compound	symmetry	system	functional	V/N [Å3/atom]	observed
Bi3S3O2	No. 139	biaxially strained by +0.8% in the (001) plane	rVV10	21.8	unstrained Bi3S3O2 (I4/mmm): volume = 20.31 Å³/atom (diffraction)